DFT results

formula, space group, theory, remark, enthalpy of formation [eV atom⁻¹], experiment
Rh4CoAl5, "P4/mmm, #123", DFT-HSE06, -, -1.21, -
BaBi2Sc2O7, "R32, #155", DFT-r2SCAN, -, -2.53, -
Mg3CdAg2, "P4/mmm, #123", DFT-r2SCAN, -, -0.19, -
Y5CoPd4, P4/mmm, DFT-PBEsol, -, -0.71, -
Zn3Ge, "P6_3/mmc, #194", AM05, doubtful: it includes the strain energy of another functional's geometry, 0.16, -
YPd2Zn, "Pmma, #51", DFT-PBEsol, -, -0.66, -
CoNi, "R-3m, #166", DFT-r2SCAN, -, 0.00, -
Hf4ZrBN4, "I4/m, #87", revTPSS, -, -1.67, -
ScGaN2, "Cm, #8", DFT-PBEsol, -, -1.09, -
Ca2RuBiO6, C2/m, LAK, doubtful: it includes the strain energy of another functional's geometry, -2.11, -
Ca2PbCl6, "P-31m, #162", rev-vdW-DF2, -, -2.14, -
Ag2SbOF5, "Imm2, #44", DFT-r2SCAN, -, -1.75, -
CdHgOTe, P-4, DFT-r2SCAN, -, -0.48, -
Fe3NiS6, "R-3, #148", PET-OMat-S (machine-learned potential), -, -0.34, -
WMnSe4, "C2/m, #12", MACE-MPA-0 (machine-learned potential), doubtful: it includes the strain energy of another functional's geometry, -0.38, -
HfTiMoS6, R3, r2SCAN+rVV10, -, -1.37, -
Mg2Pb3SSe4, "R3m, #160", DFT-PBEsol, -, -0.65, -
WMo2Se2Te4, "P3m1, #156", BEEF-vdW, -, -0.29, -
MgSb2O6, "P-31m, #162", DFT-PBEsol, -, -1.75, "MgSb2O6 (bystromite (tetragonal), P42/mnm): formation enthalpy = -1743 kJ/mol, or -2.007 eV/atom (powder, 298.15 K, high-temperature oxide melt solution calorimetry)"
Sr2YFeO6, "Fm-3m, #225", DFT-HSE06, -, -2.48, -
AuAgGa2, "Cmcm, #63", DFT-HSE06, -, -0.10, -
Ir5RhCo10, "C222, #21", optPBE-vdW, doubtful: it includes the strain energy of another functional's geometry, 0.06, -
CsK2AsO4, I-42m, DFT-PBEsol, -, -1.71, -
Sr2ZnGeN, "P2_1/m, #11", DFT-PBEsol, -, -0.58, -